DFT results

formula; space group; system; functional; remark; result; experiment
intermetallic VCo₂; #71; constrained to the VPt₂ lattice; PBEsol+SOC; doubtful; net magnetization 0.64 μB per atom; -
NaUO4; R-3m; -; HSE06; -; volume 13.4 Å^3/atom; volume = 13.28 Å³/atom (diffraction)
Al4TeSe2S; P3m1; -; PBEsol+D3(BJ); -; computed minimum direct band gap 1.354 eV; -
intermetallic AgCu₂Bi₄; #166; external pressure of 6 GPa; r²SCAN; -; ΔV/V_0 -7.282 %; -